monoclinic palladium silver germanide (Pd₆Ag₃Ge) (P2₁/m) was studied in r2SCAN, where its formation energy equals -0.20 eV per atom.

rhombohedral Th-Ag-Zn compound Th₂Ag₂Zn₁₅ (R3̄m) was studied in r2SCAN, where its formation energy equals -0.25 eV per atom.

rhombohedral niobium chromium carbide (Nb₂Cr₂C₃) (R3̄m) was studied in r2SCAN+rVV10, where its formation energy equals -0.35 eV per atom.

Pt2GeBi3 (Pm) was studied in r2SCAN, where its formation energy equals -0.26 eV per atom.

Within r2SCAN+U, triclinic calcium nickel vanadium oxide (Ca₇Ni₁₂VO₃₂) (P1) is found to have a formation energy of -1.59 eV per atom.

Within r2SCAN+rVV10, B4 magnesium selenide is found to have a formation energy of -1.46 eV per atom. Measurements on MgSe (phase not stated) find a formation enthalpy of -272.9 kJ/mol.

Within r2SCAN+rVV10, Na2Cu(C3H2O3N3)4·6H2O (P-1) is found to have a formation energy of -0.84 eV per atom.

Within r2SCAN+D4, α-arsenic(III) selenide is found to have a formation energy of -0.14 eV per atom. As measured, it has a formation enthalpy of -85.9 kJ/mol (at 298 K, by fluorine combustion calorimetry).

Within r2SCAN+rVV10, monoclinic Cu1 In3 Sb2 Te2 (C2) is found to have a formation energy of -0.25 eV per atom.

LaNbO3(TeO3) (P-1) was studied in r2SCAN, where its formation energy equals -2.65 eV per atom.

Within r2SCAN+D4, rhombohedral mercury gallium selenide (HgGa₂Se₂) (R3̄m) is found to have a formation energy of -0.51 eV per atom.

cubic Zr-Rh compound ZrRh₇ (Fm3̄m) was studied in r2SCAN, where its formation energy equals -0.37 eV per atom.

Within r2SCAN, 6H-Ba₃Cr₂MoO₉ is found to have a formation energy of -2.78 eV per atom.

Within r2SCAN+rVV10, triclinic As7 Bi24 Os1 S48 (P1) is found to have a formation energy of -0.33 eV per atom.

Within r2SCAN, trigonal Fe-Co-Ga compound FeCo₄Ga (P3m1) is found to have a formation energy of -0.14 eV per atom.

rhombohedral chromium tantalum molybdenum oxide (Cr₁₅Ta₁₆MoO₈₈) (R3m) was studied in r2SCAN+rVV10, where its formation energy equals -2.39 eV per atom.

Within r2SCAN, Mg3ScO4 (Pm-3m) is found to have a formation energy of -2.85 eV per atom.

orthorhombic scandium gallium sulfide (Sc₂GaS) (Cmcm) was studied in r2SCAN, where its formation energy equals -1.42 eV per atom.

Within r2SCAN, triclinic barium pyroarsenate (P1̄) is found to have a formation energy of -2.28 eV per atom.

Within r2SCAN, rhombohedral Dy-Hg compound Dy₄Hg (R3̄m) is found to have a formation energy of -0.17 eV per atom.

Within r2SCAN, orthorhombic zirconium titanium nitride (Zr₂TiN) (Immm) is found to have a formation energy of -1.04 eV per atom.

Within r2SCAN, tetragonal Ga2 S2 Te1 (I4₁md) is found to have a formation energy of -0.70 eV per atom.

orthorhombic thallium calcium chloride (Pnma) was studied in r2SCAN+rVV10, where its formation energy equals -2.18 eV per atom.

Within r2SCAN, orthorhombic Mg-Cu-In compound Mg₆Cu₂In (Immm) is found to have a formation energy of -0.08 eV per atom.

Within r2SCAN+rVV10, MgAlAsTe (R3m) is found to have a formation energy of -0.69 eV per atom.

Within r2SCAN+D4, rhombohedral Bi1 Sb2 Te4 (R3̄m) is found to have a formation energy of -0.09 eV per atom.

Within r2SCAN+rVV10, trigonal magnesium zinc antimonide (MgZn₂Sb₂) (P3̄m1) (no spin) is found to have a formation energy of -0.18 eV per atom.

trigonal tricalcium dinitride (P3̄m1) was studied in r2SCAN, where its formation energy equals -0.87 eV per atom. In the lab, Ca3N2 (Ia-3) shows a formation enthalpy of -439.6 kJ/mol (298 K).

Within r2SCAN, Cu2CdGeTeSe3 (Cm) is found to have a formation energy of -0.36 eV per atom.

Within r2SCAN+rVV10, rhombohedral Y-Re-Al compound Y₂ReAl₃ (R3̄m) is found to have a formation energy of -0.45 eV per atom.

BeHf6N4 (Cmcm) was studied in r2SCAN, where its formation energy equals -1.47 eV per atom.

Within r2SCAN+U, monoclinic As1 Ca8 Mo15 O32 (C2) is found to have a formation energy of -2.30 eV per atom.